Within DFT (r2SCAN), orthorhombic Cu3Zn5 (#65) is found to have an electron-phonon coupling constant λ of 0.275 and an average distance an electron travels between collisions at 300 K of 22.81 nm. Within AM05, tetragonal LiAgCl2 (#115) is found to have an elastic-constant Debye temperature TD of 158.5 K. monoclinic InGa2BP4 (#6) (in the InGa2BAs4 lattice) was studied in HISS, where its calculated Eg equals 1.3 eV. Within DFT (PBEsol), trigonal AuAgCl6 (#149) is found to have a G_VRH of 10.77 GPa, a Young's modulus (Voigt–Reuss–Hill average) of 29.16 GPa, an elastic stiffness c11 of 45.79 GPa, an elastic stiffness c12 of 23.12 GPa, an elastic stiffness c13 of 26.78 GPa and an elastic stiffness c33 of 57.97 GPa. rhombohedral NaScBi2O6 (#146) ((0001)-plane biaxial strain: +1.5%) was studied in MACE-MPA-0 (machine-learned potential), where its average volume per atom equals 15 Å^3/atom. Within DD-r²SCANH, tetragonal beryllium monoxide (BeO) (#136) is found to have a calculated Eg of 11.3 eV. When BeO (wurtzite, P63mc) is measured, the band gap is 10.6 eV. Within GW (G0W0 from HSE06), monoclinic ordered Zn0.5Cd0.5S0.5Se0.5 (#8) is found to have a calculated Eg of 2.5 eV. Experiment gives Zn0.5Cd0.5S0.5Se0.5 (wurtzite, P63mc) a band gap of 2.43 eV (film, 300 K, optical transmission). CdP2 (Pna21) was studied in DFT-LDA, where its E_f equals -0.1 eV/atom. Cu2SiO3 (Cmc21) (+0.8% biaxial strain in the (100) plane) was studied in rVV10, where its energy difference ΔE with respect to the unstrained lattice equals 1.544 meV per atom and its avg. in-plane stress (+ = tension) equals 2.379 GPa. Within r²SCAN+SOC, monoclinic HfMo2Se5Te (#8) (remark: doubtful: it includes the strain energy of another functional's geometry) is found to have an E_f of -0.8 eV/atom. triclinic Cu2TlAlSe2S2 (#1) was studied in DFT (PBEsol), where its E_f equals -0.5 eV/atom. tetragonal ordered Mg0.5Zn0.25Cd0.25O (#82) was studied in MACE-MPA-0 (machine-learned potential), where its polycrystalline shear wave velocity equals 2.761 km s⁻¹ and its elastic-constant Debye temperature TD equals 389.9 K. Within DFT-LDA, 1T-tantalum disulphide ((0001)-plane biaxial strain: +2.4%) is found to have a density of states within about 0.2 eV of the Fermi energy of 0.550 states/eV per atom, a Fermi velocity averaged over the Fermi surface of 4.961 10⁵ m/s, an energy difference ΔE with respect to the unstrained lattice of 13.02 meV per atom and an avg. in-plane stress (+ = tension) of 4.713 GPa. Within DFT (PBEsol), triclinic ZrAuGaSn (#2) is found to have a unit-cell parameter a of 4.021 Å, a b-axis length of 4.208 Å, a lattice constant c of 4.449 Å, a density ρ of 10.51 g/cc, a mean distance to the closest neighbouring atom of 2.910 Å and a mean nearest-neighbour (NN) distance of gold for a coordination number of 12 of 2.990 Å. Within hybrid DFT (HSE06), tetragonal Ir3Zn (#123) is found to have a density of states within about 0.2 eV of the Fermi energy of 0.509 states/eV per atom and a Fermi velocity averaged over the Fermi surface of 6.172 10⁵ m/s. Within hybrid DFT (HSE06), zinc-blende beryllium monosulfide (#216) ((110)-plane biaxial strain: -2%) is found to have a calculated Eg of 3.9 eV. Measurements on unstrained BeS (F-43m) find a band gap of 5.5 eV. Within r²SCAN0, tetragonal Mg2AgInSe4 (#121) (2 GPa) is found to have a calculated Eg of 3.2 eV. cubic Ba2AsTaO6 (#225) was studied in DFT-LDA, where its calculated Eg equals 2.3 eV. Within DFT (PBEsol), orthorhombic disodium peroxide (NaO) (#64) is found to have a calculated Eg of 2.4 eV. Within DFT (r2SCAN), cubic ordered MgTe0.25Se0.75 (#221) is found to have an average ε∞ of 6.188, a direction-averaged n(0) of 2.488 and a refractive index difference ne − no of 0.000. rhombohedral Ca3Sb2S4Te2 (#166) was studied in DFT-LDA, where its calculated smallest valence-to-conduction band gap at the same k-point equals 0.963 eV. orthorhombic SnPtS4 (#74) (in the SnPtSe4 lattice) was studied in DFT (r2SCAN), where its calculated Eg equals 1.1 eV. Sr2AuN (R3m) was studied in DFT (PBEsol), where its frequency of the lowest Γ-point optical mode (negative values denote imaginary frequencies) equals 63.35 cm⁻¹. cubic SrAlF6 (#225) was studied in DFT (PBEsol), where its density of states within about 0.2 eV of the Fermi energy equals 1.635 states/eV per atom, its G_VRH equals 16.18 GPa, its Young's modulus (Voigt–Reuss–Hill average) equals 43.89 GPa, its elastic stiffness c11 equals 123.2 GPa, its elastic stiffness c12 equals 15.04 GPa and its elastic stiffness c44 equals 4.93 GPa.